First-principles data

compound  space group  case  theory  theoretical lowest direct bandgap [eV]  experiment
trigonal LuO3Y  P3m1  +2% biaxial (11-20) strain at constant perpendicular cell length  HSE06@PBE  5.641  -
monoclinic GeN4SiZn2  P2_1  +3% biaxial strain parallel to (001)  HSE06@PBE  3.654  -
Ge2Sc2Se5  P-3m1  on the lattice of Ge2Ga2Se5  HSE06  1.129  -
tetragonal SSeZn2  P-4m2  +1.6% biaxial strain parallel to (110)  HSE06  2.511  -
monoclinic N4Si2Zr  Pm  -  PBE0@PBE  4.306  -
orthorhombic Ge3Si2Sn  Imm2  under uniaxial strain of -3% in the [010] direction  GW (G₀W₀@PBEsol)  0.934  -
tetragonal Ba3O9Sn2Zr  P4/mmm  under 2 GPa  PBEsol  1.893  -
trigonal HfSSe  P3m1  under uniaxial strain of +1.5% in the [1-100] direction  HSE06@PBE  2.432  -
Br4HgZn  -  sheet, +2.4% in-plane biaxial strain  SCAN  2.283  -
tetragonal Cl4CsIn  P4_2/nmc  under 2 GPa  PBE  3.699  -
hexagonal MoS4W  P-6m2  -  LDA  1.513  MoS4W (alloy, P63/mmc): smallest direct gap = 1.92 eV (80 K, reflectance)
cubic C6CdCs2FeN6  Fm-3m  -  PBEsol  4.049  -